First-principles data

formula & symmetry & system & theory & remark & result & experiment \\
\hline
FeO₆RhSr₂ & P4/mmm & transition: Curie & r2SCAN linear response, Monte Carlo & - & Curie point from linear-response theory 637 K & - \\
BaUO3Br & I4mm & - & r2SCAN+rVV10 & the magnetic order is undecided & highest magnetic moment on any atom 0.79 μ_B; saturation magnetisation μ_0M_s 0.09 T; magnetic energy difference ΔE = E_other − EFM (lowest-energy other order) 0.0 meV per magnetic atom & - \\
CrAt3 & R-3 & - & HSE06+D3 & - & theoretical direct band gap 1.38 eV; theoretical density 8.21 g cm⁻³ & - \\
Ba2LuOsO6 & Fm-3m & - & DFT (PBE) & - & magnetization M 0.00 μB per atom & - \\
MoNiP & P-62m & - & DFT (r2SCAN) & - & cell volume per atom 12.1 Å³ per atom & volume 12.24 Å³/atom (diffraction) \\
Cs₂HgPo₄Sn & C222 & - & r2SCAN+rVV10 & - & G-modulus 10 GPa; Young's modulus (Y) 26 GPa & - \\
AuMg₃ & P6₃cm & - & DFT (r2SCAN) & - & magnetization M 0.00 μB per atom & - \\
AlBaF₆Na & F4̄3m & - & DFT (PBE) & - & theoretical bandgap 7.16 eV & - \\
BaLa2ZnS5 & I4/mcm & - & r2SCAN+rVV10 & - & cell volume per atom 24.0 Å³ per atom & volume 24.20 Å³/atom (diffraction) \\
BeGeMn & P6₃/mmc & - & r2SCAN+rVV10 & - & magnetization M 0.00 μB per atom & - \\
RbBiF6 & R-3m & - & DFT (PBE) & - & theoretical direct band gap 2.81 eV & - \\
orthorhombic perovskite CoF₃Na & - & - & DFT (PBE) & - & ΔHf -2.15 eV per atom & - \\
PbBi2HgTe5 & R3m & - & r2SCAN+rVV10 & - & theoretical density 7.76 g cm⁻³; energy relative to the most stable decomposition products 34 meV atom⁻¹; cohesive energy per atom 2.65 eV per atom & - \\
BeF₄Na₂ & P3̄m1 & - & DFT (PBE) & - & cell volume per atom 12.5 Å³ per atom & BeF4Na2 (P21/c): volume 12.51 Å³/atom (diffraction) \\
SrBe2(PO4)2 & P-3 & - & DFT (r2SCAN) & - & theoretical density 3.24 g cm⁻³; energy relative to the most stable decomposition products 140 meV atom⁻¹; cohesive energy per atom 5.78 eV per atom & SrBe2(PO4)2 (strontiohurlbutite, P21/c): density 3.244 g/cm³ (calculated from X-ray cell, X-ray diffraction) \\
AlAuLa & P6̄2m & - & DFT (r2SCAN) & - & cell volume per atom 23.9 Å³ per atom & - \\
witherite (BaCO3) & Pnma & - & hybrid DFT (HSE06) & - & theoretical direct band gap 6.27 eV & - \\
C₂Cl₄Li₃Lu₃ & P3̄m1 & - & DFT (r2SCAN) & - & cell volume per atom 16.8 Å³ per atom & - \\
CaHNa₂Sb & P4/mmm & - & hybrid DFT (HSE06) & - & theoretical bandgap 1.07 eV & - \\
GeRhTa & F4̄3m & - & DFT (r2SCAN) & - & theoretical density 11.33 g cm⁻³; energy relative to the most stable decomposition products -109 meV atom⁻¹; cohesive energy per atom 6.38 eV per atom & - \\
AgGdMg & P6̄2m & - & DFT (PBE) & - & bulk modulus 52 GPa & - \\
OTi₃ & Immm & - & DFT (PBEsol) & - & cell volume per atom 13.2 Å³ per atom & OTi3 (P-31c): volume 13.72 Å³/atom (diffraction) \\
Al₂Ni₂Si & P2/m & - & DFT (r2SCAN) & - & magnetization M 0.00 μB per atom & - \\
HMgO₂V & P4/mmm & - & r2SCAN linear response, mean field & - & Néel temperature in the mean-field approximation (linear response) 868 K & - \\
BiTe₃Tl₃ & R3c & - & r2SCAN+rVV10 & - & theoretical density 8.44 g cm⁻³; cohesive energy per atom 2.78 eV per atom & - \\
AsF₅ & I4/m & - & hybrid DFT (HSE06) & - & theoretical direct band gap 6.95 eV & - \\
ordered In₀.₂Al₀.₈As & Cc & - & r2SCAN+rVV10 & - & cell volume per atom 23.7 Å³ per atom & - \\
BrMnY & P3̄m1 & - & r2SCAN+rVV10 & - & magnetization M 0.00 μB per atom & - \\
BFNaO₄P & P2₁ & - & hybrid DFT (HSE06) & - & theoretical direct band gap 7.91 eV & - \\
FeO₄V & I4₁md & - & r2SCAN+U & - & magnetization M 0.00 μB per atom & - \\
KBa4Sb3O & I4/mcm & - & r2SCAN+rVV10 & - & ΔHf -1.58 eV per atom & - \\
ThNi2P2 & P4/nmm & - & DFT (r2SCAN) & - & ΔHf -1.07 eV per atom & - \\